Simulation summary

Hf2ZrSe6, sheet, +3% biaxial strain in its plane | PBE0@PBE | calculated band-gap energy: 2.35 eV
monoclinic GeN₈Si₅ in Pm, (001)-plane biaxial strain: +1.5% | DFT-PBEsol | CBM effective mass: 0.48 m0
β-bismuth fluoride | HSE06@PBE | calculated E_g^dir: 5.974 eV
TiNiSi in F-43m | DFT (r2SCAN) | frequency of the lowest Γ-point optical mode (negative values denote imaginary frequencies): 302.5 cm⁻¹
orthorhombic iron(II) selenate in Cmcm | DFT (r2SCAN) (remark: not the ground state) | near-Fermi-level density of states (DOS, window half-width ≈ 0.4 eV): 0.210 states/eV per atom | spin polarization near E_F: 57.07 % | max. atomic spin moment m_s: 3.259 μ_B
tetragonal HgTe₅Zn₄ in I4̄ | DFT-PBEsol | mean atomic volume: 29.0 Å³ per atom
monoclinic FePdSe₂Te₂ in P2/m | DFT (LDA) | near-Fermi-level density of states (DOS, window half-width ≈ 0.2 eV): 0.723 states/eV per atom | spin polarization near E_F: -49.56 % | max. atomic spin moment m_s: 1.073 μ_B
rhombohedral AlGe₂V in R3m, at a pressure of 10 GPa | DFT (LDA) | average Fermi velocity: 2.381 10⁵ m/s
orthorhombic CoFe₆Mn in Pmm2, at a pressure of 4 GPa | DFT-PBE | mean atomic volume: 10.1 Å³ per atom
rhombohedral bismuth trioxide in R3̄c, constrained to the Tl₂O₃ lattice | DFT-PBE | calculated E_g^dir: 2.400 eV [expt.: unstrained Bi2O3 (β, tetragonal, P-421c): band gap = 2.58 eV]
tetragonal tin in I4/mmm | MACE-MPA-0+D3(BJ) (machine-learned potential) | mean atomic volume: 36.3 Å³ per atom [expt.: Sn (I41/amd): volume = 27.05 Å³/atom (diffraction)]
monoclinic lanthanum tantalate, +1.5% strain along the [100] axis, no transverse cell relaxation | PET-OMat-S (machine-learned potential) | total energy per atom referenced to zero strain: 1.554 meV atom⁻¹ | stress along the uniaxial loading direction (positive for tension): 2.203 GPa